Calculated properties

formula & space group & system & functional & remark & result & measured \\
\hline
PbZrO3 & P4mm & +2% biaxial strain in the (001) plane, other dimensions held & PET-MAD-S 1.6 (machine-learned potential) & without LO-TO splitting & highest phonon wavenumber at q = 0 (without LO–TO splitting) 529 1/cm & - \\
CoPt2NiSi4 & Pm & at 1.5 GPa & rev-vdW-DF2 & - & D(E) averaged from about 0.2 eV below to about 0.2 eV above E_F 0.297 states/eV per atom & - \\
B2 BePd & - & - & PBEsol & - & volume per atom 11.0 Å3/atom & volume = 11.13 Å³/atom (diffraction) \\
rhombohedral GaFeO3 (gallium iron oxide) & R32 & +1.2% biaxial strain in the (11-20) plane & optB88-vdW & not the ground state & maximum local spin moment 4.067 μ_B & unstrained GaFeO3 (Pc2_1n, Pna21): ordered moment = 3.9 μB (for Fe, Fe1 site) \\
Pd2Si & Fm-3m & +1.5% biaxial strain in the (001) plane & LDA & - & D(E) averaged from about 0.2 eV below to about 0.2 eV above E_F 0.461 states/eV per atom; average Fermi velocity 6.753 10⁵ m/s & - \\
monoclinic Zn3Ag5 intermetallic & Pm & - & PBEsol & - & volume per atom 15.6 Å3/atom & - \\
monoclinic La3AlO6 (lanthanum aluminum oxide) & Pm & - & PBE0@PBE & - & calculated electronic band gap 5.43 eV & - \\
monoclinic Cl8S2Sb2Zn3 & C2/m & - & PET-MAD-S 1.6 (machine-learned potential) & - & E_f -0.98 eV per atom & - \\
hexagonal zirconium nitride & P63/mmc & -1.5% biaxial strain in the (11-20) plane & LDA & - & D(E) averaged from about 0.2 eV below to about 0.2 eV above E_F 0.242 states/eV per atom; energy difference ΔE with respect to the unstrained lattice 9.845 meV per atom; half-trace of the in-plane stress tensor (compression negative) -9.399 GPa & - \\
tetragonal Cr2O6PbSi & P4mm & - & LDA & doubtful: it includes the strain energy of another functional's geometry & E_f -1.79 eV per atom & - \\
WTiC & Pna21 & +1.5% biaxial strain in the (001) plane & PBEsol & - & D(E) averaged from about 0.4 eV below to about 0.4 eV above E_F 0.458 states/eV per atom & - \\
monoclinic titanium trisulfide & P21/m & - & GFN1-xTB (tight binding) & doubtful & G_VRH 26.15 GPa; Young's modulus E in the Hill approximation 68.41 GPa; VRH Poisson's ratio 0.308 & - \\
orthorhombic ordered Hf0.5Zr0.5GeO4 & C222 & - & PBE & - & volume per atom 12.7 Å3/atom & - \\
monoclinic BCdNaO3 & C2/c & - & r2SCAN & - & volume per atom 11.8 Å3/atom & - \\
SnO2 & I-42d & - & MACE-MPA-0+D3(BJ) (machine-learned potential) & - & E_f -1.49 eV per atom & SnO2 (tetragonal, P42/mnm): formation enthalpy = -580.7 kJ/mol, or -2.006 eV/atom (298 K) \\
rhombohedral In3ScO6 (indium scandium oxide) & R3 & - & PBE & - & volume per atom 12.9 Å3/atom & - \\
cubic perovskite lead metastannate & - & at 5 GPa & PBEsol & - & volume per atom 13.1 Å3/atom & PbSnO3 (Fd-3m) at ambient pressure: volume = 15.39 Å³/atom (diffraction) \\
rock-salt zinc oxide & Fm-3m & +1.6% biaxial strain in the (001) plane & PET-OMat-S (machine-learned potential) & - & volume per atom 10.3 Å3/atom & unstrained ZnO (P63mc): volume = 11.80 Å³/atom (diffraction) \\
trigonal ordered In0.125Ga0.875P & P3m1 & +1% biaxial strain in the (0001) plane & PET-OMat-S (machine-learned potential) & - & volume per atom 21.9 Å3/atom & - \\
orthorhombic ordered PbZr0.5Ti0.5O3 & Pmm2 & started as Pm & PBEsol & - & ρ 7.936 g/cm^3; average nearest-neighbour interatomic distance 2.036 angstrom; lattice parameter along the a axis 4.011 angstrom; b 7.940 angstrom; cell length c 4.268 angstrom; minimum distance from Pb to any other atom 2.475 angstrom & - \\
trigonal ordered ZnS0.5Se0.5 & P3m1 & +1% uniaxial strain along [11-20] & LDA & - & volume per atom 20.0 Å3/atom & - \\
γ-ZrH & P42/mmc & at 6 GPa & PBE & - & softest optical mode frequency at q = 0 (negative if unstable) 147.5 1/cm & - \\
Li3Fe3PdO8 & R-3m & - & SCAN & - & calculated electronic band gap 0.67 eV & - \\
orthorhombic AsClCuGa & I212121 & at 8 GPa & PBE+D3(BJ) & - & CBM effective mass 0.14 mₑ & - \\
monoclinic ordered In0.5Al0.5N & Cm & - & r2SCAN & - & volume per atom 12.8 Å3/atom & - \\
monoclinic Ta6WB7 (tantalum tungsten boride) & C2/m & - & MACE-MPA-0 (machine-learned potential) & - & volume per atom 12.0 Å3/atom & - \\
monoclinic LaY2LuO6 (lanthanum yttrium lutetium oxide) & Pm & +2.25% shear strain between [001] and [010] & HSE06@PBE & - & calculated lowest direct bandgap 5.953 eV & - \\
cupric oxide & - & two-dimensional crystal & PBEsol & - & lattice parameter along the a axis 3.829 angstrom; average nearest-neighbour interatomic distance 1.932 angstrom; thickness between the outermost atoms 0.512 angstrom; shortest bond length from Cu to its first coordination sphere 1.932 angstrom; longest center-to-vertex distance in the Cu coordination polyhedron 1.932 angstrom & - \\
alpha-quartz germanium dioxide & - & - & PBE & - & CBM effective mass 0.42 mₑ & - \\
NbMoS4 (niobium molybdenum sulfide) & - & two-dimensional crystal, -0.75% uniaxial strain in its plane, at right angles to a shortest lattice vector & PBE & - & D(E) averaged from about 0.2 eV below to about 0.2 eV above E_F 0.486 states/eV per atom & - \\
CsCl-type CoHf & - & - & PBEsol & not the ground state; doubtful & G_VRH 47.84 GPa; Young's modulus E in the Hill approximation 130.9 GPa; single-crystal elastic constant C12 138.8 GPa; maximum local spin moment 0.443 μ_B; VRH Poisson's ratio 0.368; longitudinal wave velocity of the polycrystalline aggregate 4.177 km/s & - \\
rhombohedral ordered ZnSn0.5Ge0.5O3 & R3 & - & SevenNet-l3i5 (machine-learned potential) & - & volume per atom 10.9 Å3/atom & - \\